DFT results

compound, symmetry, system, functional, remark, calculated min. direct gap [eV], experiment
BaSbAsO6, "P312, no. 149", pressure: 8 GPa, DD-r²SCANH, -, 7.167, -
AlAsSiS, P3m1, on the lattice of AlPSiS, rev-vdW-DF2, -, 1.963, -
InY2AlN4, I-4, -, LDA, -, 1.927, -
NaMgAsO4, I-4, at 20 GPa, M08-HX, -, 9.296, -
Ca2SeTe, "P-6m2, no. 187", -, PBE0+SOC, -, 3.830, -
Y2InCu3O6, "C2/m, no. 12", pressure: 12 GPa, PBEsol, -, 2.163, -
Ir4As4Se3S, R3, -, HSE06, -, 2.639, -
3R-MoTe2, -, -, HSE06, -, 1.481, "MoTe2 (P63/mmc): smallest direct gap = 1.06 eV (roughly, as the A exciton's energy, at an unstated temperature, by spectroscopic ellipsometry, on exfoliated multilayer flakes)"
LiIn2AsS2, "I-4m2, no. 119", -, HSE12, -, 1.842, -
YSc2In3Te6, C2/m, -, HSE06, doubtful: the gap is so narrow that the bands may be crossed or inverted, 0.591, -
Cu4SnSiS6, Cm, -, HSE06, -, 1.547, "Cu2Sn0.5Si0.5S3 (alloy, Cc): band gap = 1.4 eV"
HgGeS, "P3m1, no. 156", -, SCAN, -, 1.643, -
ScInN2, "P4/nmm, no. 129", -, mTASK, -, 1.633, -
ScIn2N3, "P3m1, no. 156", +2% (0001) biaxial strain, HSE06, -, 1.560, -
Cd4S3Se, "P3m1, no. 156", -, r²SCAN0+SOC, -, 2.539, -
chalcopyrite ZnSnP2, -, -, CAM-B3LYP+SOC, -, 4.054, "band gap = 1.67 eV (295 K, band-to-band photoluminescence)"